Simulation summary

HSE06 gives InTeI (P3m1) a calculated smallest direct band-gap energy E<sub>g</sub>,dir of 1.80 eV and a calculated E<sub>gap</sub> with SO coupling of 1.45 eV.
r2SCAN gives ordered BeSn<sub>0.5</sub>Si<sub>0.5</sub>P<sub>2</sub> (P-4m2) a B<sub>0</sub> of 90 GPa.
Meep, on r2SCAN+D4 predicts that Zr<sub>4</sub>N<sub>3</sub>Cl<sub>2</sub> (P-3m1) has an ER of the wire-grid polarizer (WGP) at 193 nm of 33.6 dB and a WGP transmittance at 193 nm of 26 %.
r2SCAN predicts that YbNiSi<sub>2</sub> (Cmcm) has a resistivity ρ at 300 K of 21.4 μΩ-cm.
r2SCAN+rVV10 predicts that 2H-molybdenum(IV) telluride (P6<sub>3</sub>/mmc) has a ΔH<sub>f</sub> of -0.29 eV per atom. When MoTe2 (P21/m) is measured, the formation enthalpy is -84 kJ/mol, or -0.2902 eV/atom (powder, 298.15 K, quoted from O'Hare and Hope).
r2SCAN+rVV10 gives ordered Ga<sub>0.25</sub>Al<sub>0.75</sub>Sb (I-42m) a V/N of 29.0 Å^3/atom.
r2SCAN predicts that YAc3Be4O10 (P1) has a B<sub>0</sub> of 144 GPa.
r2SCAN predicts that MgZnIn4Ge2P8 (P-42m) has a B<sub>0</sub> of 72 GPa.
G0W0 from r2SCAN, before the exciton gives GeNbCl<sub>5</sub>F<sub>3</sub> (P-1) a calculated fundamental gap from G0W0 without electron–hole interaction of 3.64 eV.
Boltzmann equation in r2SCAN predicts that MgScCrS<sub>4</sub> (Imma) has a wave-like tunneling fraction of the lattice thermal conductivity at room temperature from the Boltzmann transport equation with r2SCAN of 2.01 % and a mean phonon Γ/ω at room temperature (r2SCAN BTE) of 0.83 %.
HSEsol gives AgGeS (P-3m1) a magnetization M of 0.00 μB per atom.
r2SCAN predicts that Sc<sub>3</sub>P<sub>2</sub>S (Immm) has a ΔH<sub>f</sub> of -1.91 eV per atom.
r2SCAN predicts that Ba<sub>6</sub>Sn<sub>2</sub>NBr (R-3) has a density of 4.89 g/cc, an energy relative to competing phases of 27 meV/atom and an atomization energy per atom of 3.50 eV per atom.
r2SCAN+rVV10 gives CdB4N4 (P-6m2) a ΔH<sub>f</sub> of -1.21 eV per atom.
r2SCAN predicts that NaLiZnS2 (P3m1) has a ΔH<sub>f</sub> of -1.26 eV per atom.
r2SCAN+DMFT at 600 K with a fixed double counting, paramagnetic, with an assumed rate for phonons predicts that MgFeGe (P4/nmm) (double counting: fixed, bands: r2scan, kelvin: 600) has an electrical resistivity at 600 K from dynamical mean-field theory of 258 μΩ-cm.
AMSET without the carriers' screening of phonons (r2SCAN's bands fitted to HSE06's, with spin-orbit coupling) predicts that ordered SnSe<sub>0.5</sub>S<sub>0.5</sub> (Pmn2<sub>1</sub>) (temperature: 900, bands: hse06, carriers: holes, doping: 19) has a ratio of POP to total scattering rate for holes in the pristine crystal at T = 900 K of 85 %, a hole POP scattering rate at 900 K (undoped crystal) of 192.9 per ps and an AMSET-predicted Seebeck coefficient α at n<sub>h</sub> = 10¹⁹ cm⁻³ and T = 900 K of 430 μV/K.
r2SCAN+U predicts that LuTiO<sub>3</sub> (Pnma) has a mean free path at which the normalized cumulative κ<sub>ph</sub> reaches 0.5 at room temperature in r²SCAN+U BTE calculations of 32.6 nm and a four-phonon contribution to the total scattering rate of heat-carrying phonons at room temperature (BTE, r2SCAN+U) of 8.8 %.
strained cells' stresses (r2SCAN+rVV10) gives Ag<sub>3</sub>Au<sub>3</sub>Nb<sub>2</sub>Te<sub>8</sub> (R3m) (temperature: 300, bands: hse06, carriers: holes, doping: 19) a longitudinal elastic stiffness given to AMSET of 47 GPa.
r2SCAN predicts that ScTiNi<sub>2</sub> (P4/mmm) has a density of 5.99 g/cc, an energy relative to competing phases of 26 meV/atom, an atomization energy per atom of 4.92 eV per atom and a DOS at E<sub>F</sub> of 0.91 per eV per atom.
r2SCAN+rVV10 gives ReAsSe (Pmn2<sub>1</sub>) a B<sub>0</sub> of 158 GPa.
HSE06 predicts that BAs (boron monoarsenide) (P6<sub>3</sub>mc) has a calculated smallest direct band-gap energy E<sub>g</sub>,dir of 3.24 eV and a calculated E<sub>gap</sub> with SO coupling of 1.84 eV. When BAs (F-43m) is measured, the smallest direct gap is 4.12 eV (298 K, ellipsometry). When BAs (zincblende, F-43m) is measured, the band gap is 1.82 eV.
r2SCAN+rVV10 predicts that Ba<sub>8</sub>O<sub>7</sub> (Fm-3m) (remark: the magnetic order is undecided) has a largest atom-resolved magnetic moment of 0.05 Bohr magnetons, a saturation magnetization of 0.04 T and an unsigned degree of spin polarisation at E<sub>F</sub> of 3 %.
r2SCAN+rVV10 predicts that Ta<sub>2</sub>Fe<sub>4</sub>ZnSi (P4/mmm) has a r2SCAN full-QHA average linear CTE at room temperature of 6.6 ppm/°C and an absolute ratio of negative- to positive-Grüneisen mode contributions to thermal expansion at room temperature, calculated with r²SCAN of 0.00 %.
HSE06 gives GdZr<sub>2</sub>Ni<sub>2</sub>RuSb<sub>3</sub> (P3m1) a calculated energy gap of 0.83 eV.
r2SCAN gives SiO<sub>2</sub> (silicon dioxide) (I-42d) a ΔH<sub>f</sub> of -3.02 eV per atom. Measurements on SiO2 (alpha quartz, P3121) find a formation enthalpy of -910.94 kJ/mol.
r2SCAN+U predicts that NiRhTeO<sub>6</sub> (P4<sub>2</sub>nm) has a B<sub>0</sub> of 213 GPa.
r2SCAN+rVV10 gives the (100) surface of Sr6BiS2ClF10 (I4mm) a surface energy σ of 0.74 J m-2.
r2SCAN predicts that CaAs<sub>2</sub>O<sub>6</sub> (P6<sub>3</sub>/mcm) has a ΔH<sub>f</sub> of -1.93 eV per atom.
r2SCAN predicts that RbBa<sub>3</sub>O<sub>2</sub> (Cmcm) has a spectral width of the transparent region above the lowest plasmon frequency of 2.00 eV, a bandwidth of hyperbolic dispersion of 0.00 eV, a metric chroma (C*) of 53, a L* colour parameter of 52, a red–green coordinate a* of 22 and a CIELAB b* of 49.
HSE06 predicts that Cu3TaTe3Se (R3m) has a calculated energy gap of 1.75 eV.
the bands' velocities (r2SCAN, with PBEsol's spin-orbit correction) predicts that LuZrPd<sub>6</sub> (Fm-3m) (spin-orbit: if heavy) has an unscreened plasma frequency ω<sub>p</sub> from the r²SCAN functional of 4.09 eV.